Simulation summary

Fr2Ga2As2O (C2/m); HSE06; calculated Eg^dir 1.603 eV
HfTiSSe₃ (P3m1, No. 156), at 1.5 GPa; HSE06 (remark: doubtful); calculated Eg^dir 0.728 eV
WO₂Cl₂ (Cmcm, No. 63); HSE06; calculated Eg^dir 3.562 eV [observed: WO2Cl2 (Cc): band gap 2.8 eV (UV-vis diffuse reflectance)]
Hf₃S₅Se (Cm, No. 8); HSE06+D3(BJ); calculated Eg^dir 1.549 eV; hole effective mass (harmonic mean over directions) 0.530 m0 [observed: Hf3S5Se (alloy, P-3m1): band gap 1.73 eV (300 K, optical absorption edge)]
Sc2AsPO6 (R3m); HSE06; calculated Eg^dir 5.026 eV
pseudocubic Si₃P₄ (P4̄3m, No. 215), +0.75% biaxial strain in the (110) plane; LMBJ; calculated Eg^dir 0.885 eV
In₅As₃Sb₂ (I4̄m2, No. 119); revPBE0; calculated Eg^dir 0.620 eV [observed: InAs0.6Sb0.4 (random alloy without CuPt ordering, F-43m): band gap 0.12 eV (film, 13 K, photoluminescence)]
ZnMoN₂ (P6₃/mmc, No. 194); HSEsol; calculated Eg^dir 2.349 eV
KNa₂PO₃S (Cm, No. 8), -0.5% biaxial strain in the (001) plane; GGA-PBEsol; calculated Eg^dir 4.249 eV
layered hexagonal MgMoN₂, -1.5% biaxial strain in the (10-10) plane; r²SCAN; calculated Eg^dir 1.635 eV
Ag₃P₁₁ (Cm, No. 8); HSE06; calculated Eg^dir 1.867 eV
Pb5S2Se3 (R-3m); HSE06; calculated Eg^dir 0.786 eV; Voigt–Reuss–Hill shear modulus 30.89 GPa; Hill Young's modulus EH 77.67 GPa; second-order elastic constant C11 92.11 GPa; second-order elastic constant C12 27.97 GPa; second-order elastic constant C13 39.89 GPa
SrMg2Ti2O7 (Imm2), -1% uniaxial strain along [100]; HSE06; calculated Eg^dir 4.633 eV
MgIn₂SnN₄ (I4̄2m, No. 121), on the lattice of MgGa2SnN4; HSE06; calculated Eg^dir 1.927 eV
NaCl₂ (I4/mmm, No. 139); r²SCAN; calculated Eg^dir 3.012 eV
Na₂HgBr₂I₂ (P1, No. 1); r²SCAN; calculated Eg^dir 2.762 eV